Calculated properties

LaSc2Cu in P4mm, on the lattice of LaY2Cu
functional: HSE06
computed band gap: 0.00 eV

RbLi₂Sb in R3̄m
functional: PBEsol
volume: 29.1 Å³/atom

AuCu₂Zn in I4̄m2
functional: HISS
volume: 13.9 Å³/atom

Ca₂RuGa₃ in R3̄m
functional: PBEsol
density of states within about 0.2 eV of the Fermi level: 0.634 states/eV per atom
shear modulus (Hill average): 52.40 GPa
Young's modulus (Hill average): 130.2 GPa
elastic constant C11: 140.1 GPa
elastic constant C12: 45.45 GPa
elastic constant C13: 55.64 GPa

beta-niobium hemicarbide in P3̄1m
functional: r²SCAN+SOC
energy of formation: -0.61 eV/atom
measured: Nb2C (β): formation enthalpy -195 kJ/mol (298.15 K)

ordered Zr₀.₅Ti₀.₅Zn₂ in F4̄3m, (001) in-plane biaxial strain of +0.75%
functional: PET-OMat-S (machine-learned potential)
lowest optical phonon at the zone centre (negative if imaginary): 96.48 cm⁻¹

TiNbP2 in P-3m1, on the lattice of TiWP2
functional: PBEsol
density of states within about 0.2 eV of the Fermi level: 0.640 states/eV per atom
mean Fermi velocity: 3.441 10⁵ m/s
Drude plasma energy (mean over directions): 4.270 eV
Drude plasma energy (in the basal plane): 4.207 eV
Drude plasma energy (along c): 4.393 eV
resistivity times mean free path, ρλ (in the basal plane): 12.23 10⁻¹⁶ Ω m²

Cs₂LiAlCl₆ in Fm3̄m, P = 1 GPa
functional: HSE06
computed band gap: 5.45 eV

SrMg₂Zr₃N₆ in C2/m
functional: r2SCAN
bulk modulus: 175 GPa

BaSrAg₂P₂ in P3̄m1, (0001) in-plane biaxial strain of -2.4%
functional: M05-2X
computed smallest direct gap: 2.946 eV

Ti4Pt4Ge3Si in Pmm2
functional: r2SCAN
remark: without LO-TO splitting
top optical phonon: 341 cm-1

SrAg₄Sb₂ in R3̄m, +3% strain applied along the [112̄0] axis
functional: PET-OMat-S (machine-learned potential)
volume: 24.1 Å³/atom
measured: unstrained SrAg4Sb2 (R-3m): volume 23.19 Å³/atom (295 K, diffraction)